tetragonal rutile tin(IV) oxide by PBEsol -> calculated smallest direct gap 0.297 eV [observed: band gap 3.6 eV (300 K, optical)]
K3TaNb2O9 in Cm by PBE -> calculated smallest direct gap 2.375 eV
W2S3Se, ultrathin sheet, -0.5% uniaxial strain in its plane, at right angles to a shortest lattice vector by HSE06 -> calculated smallest direct gap 2.478 eV
Cd4SnGeSi2N8 in P1 by HSE06@PBE -> calculated smallest direct gap 2.261 eV
Rb3Sb2Cl9 in P321, on the lattice of Cs3Sb2Cl9 by r²SCAN -> calculated smallest direct gap 2.745 eV
Ge3Si3N8 in P-6 by PBE -> calculated smallest direct gap 3.289 eV
SnGeSSe in P21/m, -0.5% biaxial strain in the (001) plane by HSE06@PBE -> calculated smallest direct gap 1.241 eV
Pb2HfSnO6 in P4/mmm by r²SCAN+rVV10 -> calculated smallest direct gap 2.968 eV
Zn3SO2 in Cmc21 by r²SCAN -> calculated smallest direct gap 1.843 eV
PbGe2SiO8 in Cmmm by HSE06@PBE -> calculated smallest direct gap 2.500 eV
In4P3As in Cm, +1.5% biaxial strain in the (001) plane by rSCAN -> calculated smallest direct gap 0.622 eV
rubidium chloride in Pm-3m, -1% biaxial strain in the (110) plane by HSE06@PBE -> calculated smallest direct gap 6.561 eV [observed: unstrained RbCl (Fm-3m): band gap 8.3 eV]
anatase-type zirconium(IV) oxide, -3% biaxial strain in the (110) plane, other dimensions held by PBE -> calculated smallest direct gap 4.207 eV [observed: unstrained ZrO2 (monoclinic, P21/c): smallest direct gap 5.3 eV (electron energy loss spectroscopy)]
β-InGaO3 by PBEsol -> calculated smallest direct gap 1.173 eV [observed: band gap 3.3 eV (β-Ga2O3 type, approximate)]
monoclinic indium(II) selenide by GW (G0W0@PBE) -> calculated smallest direct gap 1.826 eV [observed: InSe (hexagonal layered): smallest direct gap 1.4 eV]
CdHgI4 in P-4m2, -2.25% biaxial strain in the (001) plane by LDA -> calculated smallest direct gap 1.284 eV
Y3In4AlN8 in C222, +4.5% uniaxial strain along [100] by PBE -> calculated smallest direct gap 0.990 eV
InGa2B2P5 in I-4m2 by HSE03 -> calculated smallest direct gap 0.999 eV
Ba2LiScO4 in P4/mmm, +1% biaxial strain in the (001) plane, other dimensions held by PBEsol -> calculated smallest direct gap 1.849 eV
germanium(II) sulfide in R3m by PBEsol -> calculated smallest direct gap 0.242 eV [observed: GeS (Pnma): smallest direct gap 1.6 eV (single crystal, room-temperature absorption)]
InGaSe2 in I222, +2% biaxial strain in the (001) plane by PBEsol -> calculated smallest direct gap 0.179 eV
HfTi3O8 in Cmmm by r²SCAN0 -> calculated smallest direct gap 4.757 eV
GeSiCSn in Pmn21, -1% uniaxial strain along [001] by HSE06 -> calculated smallest direct gap 0.804 eV
PbZrO2Se in P4mm, +2% biaxial strain in the (100) plane by PBE0@PBE -> calculated smallest direct gap 3.820 eV